{"formula": "Be3CrO6", "sg": "P-421m", "xc": "HSE06", "theoretical smallest valence-to-conduction band separation at the same k-point [eV]": 4.06}
{"formula": "Ca3BiI3", "sg": "Pmmm, orthorhombic", "case": "H_{i} defect", "xc": "r²SCAN+rVV10, against HSE06's band edges", "depth ΔE of the deepest defect level from the closer of Ec and Ev [eV]": 0.43, "acceptor ionization energy [eV]": 0.43}
{"formula": "Lu2CuAl3", "sg": "R-3m", "xc": "r²SCAN", "mean formation energy of a set of vacancies [eV]": 1.74}
{"formula": "Cu3Hg4Ga", "sg": "P4/mmm, tetragonal", "xc": "r²SCAN", "magnetic moment [μB per atom]": 0.00}
{"formula": "TaW17MoS35", "sg": "Cm, monoclinic", "xc": "HSE06", "theoretical band gap Eg [eV]": 0.99}
{"formula": "NaHf2N3", "sg": "Fddd, orthorhombic", "case": "Vac_{N}⁰ defect, N-rich", "xc": "r²SCAN", "E_form [eV]": 3.16}
{"formula": "NiFeCrSnO6", "sg": "R3, rhombohedral", "xc": "r²SCANh", "volume [Å³/atom]": 10.4}
{"formula": "ThFeSn", "sg": "F-43m", "xc": "r²SCAN", "magnetic moment [μB per atom]": 0.00}
{"formula": "RbIrGe", "sg": "P4/nmm, tetragonal", "xc": "r²SCAN", "density [g/cc]": 5.88, "energy above the convex hull of competing phases [meV per atom]": -114, "E_coh per atom [eV/atom]": 4.25, "electronic density of states at the Fermi level N(EF) [per eV per atom]": 0.25}
{"formula": "ZnGa7Al7PbAs16", "sg": "C2, monoclinic", "case": "(100) surface", "xc": "r²SCAN", "surface formation energy [J/m^2]": 0.91}
{"formula": "Cs10Ag5MnTa4Te20", "sg": "C2/c, monoclinic", "xc": "r²SCAN+rVV10", "density [g/cc]": 5.43, "energy above the convex hull of competing phases [meV per atom]": 35, "E_coh per atom [eV/atom]": 3.52}
{"formula": "Li6TaSb17O48", "sg": "C2", "case": "(11-1) surface", "xc": "r²SCAN", "remark": "may be polar", "surface formation energy [J/m^2]": 0.88}
{"formula": "GeNb2Te4", "sg": "P2/m, monoclinic", "xc": "r²SCAN+rVV10", "modulus of elasticity in shear [GPa]": 24, "elastic modulus [GPa]": 61}
{"formula": "Ba2ZrSnO6", "sg": "P4/mmm", "xc": "HSE06", "volume [Å³/atom]": 14.4}
{"formula": "Ag2Hg4Ni3F30", "sg": "P-3, trigonal", "xc": "r²SCAN+rVV10", "modulus of elasticity in shear [GPa]": 12, "elastic modulus [GPa]": 33}
{"formula": "SrNb2O6", "sg": "Pbcn, orthorhombic", "xc": "HSE06", "E_form [eV/atom]": -2.96}
{"formula": "Pt2HfIn", "sg": "Fm-3m", "xc": "PBEsol", "theoretical band gap Eg [eV]": 0.00}
{"formula": "Ge15P8Te3Se", "sg": "Pm-3n", "case": "face: (1 0 0)", "xc": "r²SCAN+rVV10", "remark": "with most of the surface rearranged", "average surface energy γ_avg of the Wulff particle [J/m^2]": 0.58, "surface area fraction of the dominant form on the equilibrium crystal shape [%]": 89, "flatness of the Wulff polyhedron": 1, "Wulff shape elongation": 1, "sphericity of the Wulff shape": 0.96, "energy of formation of a 5 nm nanocrystal [eV/atom]": 0.075}
{"formula": "Ni2PtTe2", "sg": "P21/m, monoclinic", "xc": "r²SCAN", "E_form [eV/atom]": -0.15}
{"formula": "YNiO3", "sg": "Pnma, orthorhombic", "xc": "r²SCAN", "largest atom-resolved magnetic moment [Bohr magnetons]": 1.32, "magnetization [T]": 0.22, "E(lowest non-FM order) − E(FM) [meV per magnetic atom]": 11, "measured": "YNiO3 (monoclinic distorted perovskite, insulating state, P21/c): ordered moment 1.4 μB (powder, for Ni)"}
{"formula": "tetragonal CaSiO3 perovskite", "sg": "I4/mcm, tetragonal", "xc": "r²SCAN, without spin-orbit coupling, over all directions", "electron band mass [mₑ]": 0.43}
{"formula": "Sb7Te", "sg": "P3m1, trigonal", "xc": "r²SCAN+rVV10", "magnetic moment [μB per atom]": 0.00}
{"formula": "Zn14InGa3O20", "sg": "P21/m", "xc": "r²SCAN", "bulk modulus B0 [GPa]": 156}
{"formula": "ThAl4C4", "sg": "P2/m", "xc": "r²SCAN", "magnetic moment [μB per atom]": 0.00}
{"formula": "K2Ba(VO)2(P2O7)2", "sg": "Cm, monoclinic", "xc": "r²SCAN+U", "theoretical band gap after filling with lithium [eV]": 0.81}
{"formula": "CeThO4", "sg": "P63mc, hexagonal", "case": "(10-11) surface", "xc": "r²SCAN+rVV10", "remark": "may be polar", "surface formation energy [J/m^2]": 1.78}
{"formula": "CdSnAsP", "sg": "I212121, orthorhombic", "case": "H_{i} defect", "xc": "r²SCAN+rVV10", "remark": "may include the filling of a band", "binding energy of an extra hydrogen atom to the host lattice [eV]": -1.21}
{"formula": "Co4GeSi7", "sg": "P-43m, cubic", "case": "(111) surface, no spin", "xc": "r²SCAN", "surface formation energy [J/m^2]": 1.56}
{"formula": "Li2Ga2TiGeO8", "sg": "P2221, orthorhombic", "xc": "r²SCAN", "theoretical band gap Eg [eV]": 3.54}
{"formula": "NiMnIn2O6", "sg": "P21/c, monoclinic", "xc": "r²SCAN+U", "magnetic moment [μB per atom]": 0.50}
{"formula": "Sc2HfZrCN3", "sg": "R3m, rhombohedral", "xc": "r²SCAN", "modulus of elasticity in shear [GPa]": 181, "elastic modulus [GPa]": 431}
{"formula": "Zr5Pb4", "sg": "P63/mcm", "xc": "r²SCAN", "density [g/cc]": 10.15, "energy above the convex hull of competing phases [meV per atom]": -25, "E_coh per atom [eV/atom]": 4.80, "electronic density of states at the Fermi level N(EF) [per eV per atom]": 0.49}